Formula, Space group, System, Method, Calculated bandgap [eV], observed
PtMoTiTa, #139, -, hybrid DFT (HSE06), 0.0, -
Bi2In3Sr2, #12, "(100) facet, 5.6-Å-thick slab", DFT (r2SCAN), 0.0, -
In3Au, #59, -, hybrid DFT (HSE06), 0.0, -
In5S7, #12, "(110) facet, 10.8-Å-thick slab", hybrid DFT (HSE06), 0.0, -
ScGeSe3, Cmc21, "sheet, 2 layers", hybrid DFT (HSE06), 0.0, -
La4Ba2As3N2, #139, "(101) facet, 9.5-Å-thick slab", HISS, 0.0, -
rutile tin dioxide, #136, "(101) facet, 10.7-Å-thick slab", PBEsol+D3(BJ), 0.6, "bulk SnO2 (rutile, P42/mnm): band gap = 3.8 eV (powder, UV-vis-NIR diffuse reflectance)"
PtPd3P, C2/m, "(110) surface, 10.6 Å film", DFT (r2SCAN), 0.0, -
HgRb2O2, #139, "(110) facet, 5.8-Å-thick slab", HSE12s+SOC, 3.6, -
ZnAuNi2, #59, -, GAM, 0.0, -
SnZr8, -, "(110)-oriented film, t_film ≈ 14 Å, surface ∥ parent {100}_cubic", hybrid DFT (HSE06), 0.0, -
Ge2STe, #26, "nanosheet, 4-layer", optB88-vdW, 0.5, -